According to GGA-PBE, GeBi2Se2Te2 [Imm2, no. 44] (remark: doubtful: it includes the strain energy of another functional's geometry) has an enthalpy of formation of -0.14 eV per atom.
At the rev-vdW-DF2 level, AlBN2 [P-3m1] shows an a of 2.875 Å, a unit cell dimension c of 13.85 Å, a density of 2.205 g/cc and an average distance from each atom to its closest neighbor of 1.660 Å.
At the PET-MAD-S 1.6 (machine-learned potential) level, hexagonal silver oxide ((0001) in-plane biaxial strain of +1.5%) shows an atomic volume of 14.3 A^3/atom. When unstrained Ag2O (Pn-3m) is measured, the volume is 17.50 Å³/atom (diffraction).
According to LDA, wurtzite zinc oxide [P63mc, no. 186] has a stiffness matrix element C13 of 123.5 GPa, a stiffness matrix element C33 of 243.2 GPa, a stiffness matrix element C44 of 38.62 GPa, a ν_VRH of 0.377, a speed of sound (longitudinal, polycrystalline) of 6.052 km/s and a polycrystalline transverse sound velocity of 2.690 km/s. As measured, it has a C13 of 105.1 GPa (single crystal), a C33 of 210.9 GPa (zincite, single crystal, 298 K), a C44 of 42.5 GPa (hexagonal (6mm), single crystal), a Poisson's ratio of 0.345 (isotropic average of measured elastic constants), a longitudinal speed of sound of 6.4 km/s (300 K) and a transverse speed of sound of 2945 m/s (single crystal, thickness shear mode).
According to MACE-MPA-0 (machine-learned potential), GeZnSnO4 [Pmma, no. 51] has a lowest zone-center optical phonon frequency (negative if imaginary) of -201.1 cm^-1.
At the AM05 level, In5AlAs6 [P-4m2] (at 6 GPa) shows an atomic volume of 25.5 A^3/atom.
At the optB86b-vdW level, Zr2NbV2Re [C2/m, no. 12] shows a density of states within about 0.2 eV of the Fermi energy of 1.118 states/eV per atom.
At the PBE+U level, a freestanding sheet of FeCoO4 (biaxially strained in plane by +3%) shows a net magnetization of 0.83 μB/atom.